First-principles data

| Formula | Space group | Case | Method | Remark | Result | measured |
|---|---|---|---|---|---|---|
| PdGeS3 | C2/m | Sb on Ge's site, in the growth that favours it most | r²SCAN+rVV10 with HSE06 band edges | - | formation energy with Fermi level at valence band top (charge +1) -0.04 eV; formation energy with Fermi level at valence band top (charge 0) 1.24 eV; formation energy with Fermi level at valence band top (charge -1) 2.95 eV | - |
| β-magnesium molybdate | C2/m, No. 12 | antisite Mo on the Mg sublattice, 4i site at (0.2, 0, 0.36), under the growth conditions most favorable for the defect | r²SCAN with HSE06 band edges | further charges may be stable | formation energy with Fermi level in mid gap 0.48 eV | - |
| CdFe$_{2}$O$_{4}$ spinel ferrite | - | (311)-oriented surface, outermost layer half a plane of Fe, subsurface 2 O | r²SCAN+U | - | filled surface states above valence top 0.44 eV; empty surface states below conduction bottom 0.88 eV; tensile surface stress averaged over directions 1.7 N/m | - |
| BaNi2S4 | P21/m | (001) surface, ending in half a plane of BaS over BaS, from the bulk band edges | r²SCAN | - | electron affinity 3.16 eV | - |
| monoclinic cesium tin chloride | - | (011)-oriented surface, outermost layer Cl, subsurface Cl and 2 Cs, from the bulk band edges | r²SCAN+rVV10 | - | electron affinity 2.71 eV | CsSnCl3 (Pm-3m): electron affinity = 3.47 eV (film, IPES aligned with DFT DOS) |
| divanadium carbide | P$\bar{3}$m1, No. 164 | (10$\bar{1}$0)-oriented surface, outermost layer V, subsurface C | r²SCAN | - | tensile surface stress averaged over directions 2.5 N/m | - |
| Y2ZnSe4 | Fd-3m | (100) surface, ending in half a plane of Zn over Y2Se4, from the bulk band edges | HSE06 | - | electron affinity 4.99 eV | - |
| zircon-type yttrium chromate(V) | - | (101)-oriented surface, outermost layer Y, subsurface 2 O | r²SCAN | - | tensile surface stress averaged over directions -0.5 N/m | - |
| ScTa$_{0.25}$Nb$_{0.75}$O$_{4}$ | P2/c, No. 13 | random solid solution | r²SCAN | - | energy of formation -3.39 eV/atom | - |
| BaRh$_{2}$In$_{5}$ | Immm, No. 71 | (100)-oriented surface, outermost layer BaRh$_{2}$In$_{5}$, subsurface BaRh$_{2}$In$_{5}$ | r²SCAN | - | work function 3.75 eV | - |
| NaPrTe2 | Fd-3m | Zr on Pr's site, in the growth that favours it most | r²SCAN+rVV10 with HSE06 band edges | further charges may be stable | formation energy with Fermi level in mid gap -0.13 eV | - |
| cesium nonachlorodithallate(III) | R$\bar{3}$c, No. 167 | (10$\bar{1}$1)-oriented surface, outermost layer Cl (out of CsCl$_{3}$), subsurface CsCl$_{2}$ (out of CsCl$_{3}$) and Tl, from the bulk band edges | r²SCAN+rVV10 | - | electron affinity 5.10 eV | - |
| UTeS | Pnma | (101) surface, ending in Te over U | r²SCAN | - | surface energy 0.48 J/m2 | - |
| Sr2CuMnO3S | P4/nmm | dilute P solute | r²SCAN | it replaces Mn | heat of solution at saturation 2.76 eV; change of volume 2.9 Å³ per solute atom | - |
| molysite (FeCl3) | R-3 | (10-17) surface, ending in Cl over Cl and Fe, from the bulk band edges | r²SCAN+U+rVV10 | - | ionization energy 8.06 eV | - |
| Nb4RhIr3 | Pmmm | (112) surface, ending in Nb4RhIr3 over Nb4RhIr3 | r²SCAN | - | work function 4.25 eV | - |